Computed values

When TiSn3S7Se in R3m is calculated with GW (G₀W₀@r2SCAN), the theoretical largest energy gap near the Fermi level is 1.325 eV and the theoretical energy of the lowest unoccupied state relative to the highest occupied state is 1.325 eV.

Experiment gives Ca3SiO (Pnma) a band gap of 0.87 eV (powder, diffuse reflectance). When cubic antiperovskite Ca₃SiO is calculated with hybrid DFT (HSE06), the theoretical largest energy gap near the Fermi level is 0.465 eV and the theoretical energy of the lowest unoccupied state relative to the highest occupied state is 0.465 eV.

We ran DD-RSH-CAM on selenium-site aluminum (3-fold site) in Bi₂Se₃O₁₀ in #15 (1 in 6) and found that its theoretical largest energy gap near the Fermi level is 3.474 eV, its theoretical energy of the lowest unoccupied state relative to the highest occupied state is 2.638 eV, its total spin magnetic moment of the cell is 1 μ_B and its highest spin magnetic moment among all atomic sites is 0.379 μ_B.

Experiment gives undoped Ag2CdGeS4 (orthorhombic) a band gap of 2.32 eV. When silver-site manganese in Ag₂CdGeS₄ in #121 (1 in 8) is calculated with DD-RSH-CAM (remark: doubtful: the moment doesn't fit the electron count, so bands are partly filled on this k-mesh), the theoretical largest energy gap near the Fermi level is 1.547 eV, the theoretical energy of the lowest unoccupied state relative to the highest occupied state is 0.000 eV, the total spin magnetic moment of the cell is 4.5 μ_B and the highest spin magnetic moment among all atomic sites is 4.595 μ_B.

We ran r2SCAN+rVV10 on sulfur-site arsenic (site 3 of 3) in wurtzstannite copper zinc tin sulfide (1 in 16) and found that its theoretical largest energy gap near the Fermi level is 0.383 eV and its theoretical energy of the lowest unoccupied state relative to the highest occupied state is 0.000 eV.

In experiments on undoped SiC (4H, P63mc), the band gap is 3.26 eV (below 5 K). We ran DD-RSH-CAM on Ag substituting for Si (site 1 of 2) in 4H-SiC in P63mc (1 in 16) (remark: doubtful) and found that its theoretical largest energy gap near the Fermi level is 1.073 eV, its total spin magnetic moment of the cell is 0.500 μ_B and its highest spin magnetic moment among all atomic sites is 0.146 μ_B.

We ran mTASK on vanadium-site tin in Sc₃VO₇ in #20 (1 in 4) and found that its theoretical largest energy gap near the Fermi level is 2.376 eV and its theoretical energy of the lowest unoccupied state relative to the highest occupied state is 0.000 eV.

When Sc₄C₃ in #220 is calculated with hybrid DFT (HSE06), the theoretical largest energy gap near the Fermi level is 1.049 eV and the theoretical energy of the lowest unoccupied state relative to the highest occupied state is 1.049 eV.

When nitrogen-site chlorine in chalcopyrite-type CuPN₂ (1 in 16) is calculated with hybrid DFT (HSE06), the theoretical largest energy gap near the Fermi level is 1.914 eV and the theoretical energy of the lowest unoccupied state relative to the highest occupied state is 1.914 eV.

Experimentally, undoped AlSb (F-43m) has a band gap of 1.6 eV (300 K). We ran DFT (r2SCAN) on aluminum-site silver in aluminum antimonide (1 in 27) (remark: doubtful: the moment doesn't fit the electron count, so bands are partly filled on this k-mesh) and found that its theoretical largest energy gap near the Fermi level is 1.135 eV and its theoretical energy of the lowest unoccupied state relative to the highest occupied state is 0.000 eV.

We ran hybrid DFT (HSE06) on the neutral tellurium vacancy (next to 1 Hg and 3 Mg) in MgCd₂HgTe₄ in #156 (32-atom cell) and found that its theoretical largest energy gap near the Fermi level is 1.386 eV and its theoretical energy of the lowest unoccupied state relative to the highest occupied state is 1.386 eV.

When francium-site cesium in FrScSe₂ in #194 (1 in 8) is calculated with DFT (r2SCAN), the theoretical largest energy gap near the Fermi level is 1.735 eV and the theoretical energy of the lowest unoccupied state relative to the highest occupied state is 1.735 eV.